DFT results

rhombohedral RbYIn2F6 (R3) was studied in SevenNet-0 (machine-learned potential), where its atomic volume equals 23.7 Å3/atom.
Within HSE06+D3, trigonal IrOCl (P3m1) is found to have an atomic volume of 14.7 Å3/atom.
Within HSE06, Na2ClBr (P-4m2) is found to have an atomic volume of 32.7 Å3/atom.
orthorhombic Cs2TlCl3 (Immm) was studied in MACE-MPA-0 (machine-learned potential), where its atomic volume equals 40.7 Å3/atom.
orthorhombic HfSc3Ni2 (Fmm2) was studied in SevenNet-0 (machine-learned potential), where its atomic volume equals 18.9 Å3/atom.
rhombohedral MgHg3S2Se2 (R3m) was studied in CAM-B3LYP+SOC, where its atomic volume equals 26.8 Å3/atom.
When unstrained Ca2SnO4 (Pbam) is measured, the volume is 13.02 Å³/atom (diffraction). orthorhombic calcium orthostannate (Pbam) (-1.5% (001) biaxial strain) was studied in HISS, where its atomic volume equals 12.6 Å3/atom.
Within PBEsol, rhombohedral Ba2FeLi (R3m) (remark: not the ground state) is found to have an atomic volume of 36.0 Å3/atom.
tetragonal YRu2AlSi (I4mm) was studied in MS2, where its atomic volume equals 17.2 Å3/atom.
Experimentally, NbS (P63/mmc) has a volume of 15.42 Å³/atom (diffraction). Within BLYP, NiAs-type niobium monosulfide (P63/mmc) is found to have an atomic volume of 16.6 Å3/atom.
Within PET-OMat-S (machine-learned potential), SnGeO4 (P2/c) is found to have an atomic volume of 10.9 Å3/atom.
orthorhombic CaInI3 (Cmcm) was studied in PBEsol, where its atomic volume equals 37.6 Å3/atom.
Within PET-OMat-S+D3(BJ) (machine-learned potential), In3AlAs4 (R3m) (+1.6% uniaxial strain along [11-20]) is found to have an atomic volume of 27.2 Å3/atom.
Within LDA, trigonal K2AgIrCl6 (P-3m1) (under uniaxial strain of +0.5% in the [1-100] direction) is found to have an atomic volume of 24.9 Å3/atom.
LaInSe2 (P21) was studied in AM05, where its atomic volume equals 26.5 Å3/atom.
orthorhombic Ni2Pd7 (Fmmm) was studied in PBEsol, where its atomic volume equals 13.8 Å3/atom.
Within LDA, BaPd2Ge (R-3m) is found to have an atomic volume of 22.2 Å3/atom.
rhombohedral In3GaP2Sb2 (R3m) was studied in SevenNet-0 (machine-learned potential), where its atomic volume equals 29.6 Å3/atom.
tetragonal MgScSn2 (P4/mmm) was studied in HSE06, where its atomic volume equals 22.7 Å3/atom.
Within LDA, cubic BaSrAuAs (F-43m) is found to have an atomic volume of 27.6 Å3/atom.
Within MACE-MPA-0 (machine-learned potential), tetragonal Sc2TiZnC (P4/mmm) is found to have an atomic volume of 16.8 Å3/atom.
Within r²SCAN-L, trigonal W2MoSnC4 (P3m1) is found to have an atomic volume of 13.4 Å3/atom.
In the lab, CaTa2O6 (Pnma) shows a volume of 12.41 Å³/atom (diffraction). Within PBEsol, monoclinic calcium metatantalate (C2/m) is found to have an atomic volume of 13.7 Å3/atom.
Co2RhNi3Zn6 (Immm) was studied in r2SCAN, where its atomic volume equals 11.8 Å3/atom.
La3GeS2 (Immm) was studied in BEEF-vdW, where its atomic volume equals 27.7 Å3/atom.
Within r2SCAN, HfZr2Rh6Ga3 (Immm) (at 2.5 GPa) is found to have an atomic volume of 15.3 Å3/atom.
trigonal TiWNbC3 (P3m1) was studied in PBEsol, where its atomic volume equals 10.4 Å3/atom.
Experiment gives LiNbO3 (R3c) a volume of 10.62 Å³/atom (300 K, diffraction). tetragonal lithium niobate (P4mm) was studied in r2SCAN, where its atomic volume equals 12.5 Å3/atom.
monoclinic Bi2Se2IBr (Pm) (under uniaxial strain of +0.8% in the [001] direction) was studied in LDA, where its atomic volume equals 31.4 Å3/atom.
Experimentally, unstrained AlAs (F-43m) has a volume of 22.67 Å³/atom (diffraction). NiAs-type AlAs (P63/mmc) (-1.2% biaxial strain in the (0001) plane) was studied in PET-MAD-S 1.6 (machine-learned potential), where its atomic volume equals 17.9 Å3/atom.
tetragonal Pt2Ni2GeSi (P4mm) was studied in r²SCAN-L, where its atomic volume equals 13.4 Å3/atom.
Cs2Al2As2S (C2/m) (at 4 GPa) was studied in r²SCAN+SOC, where its atomic volume equals 26.6 Å3/atom.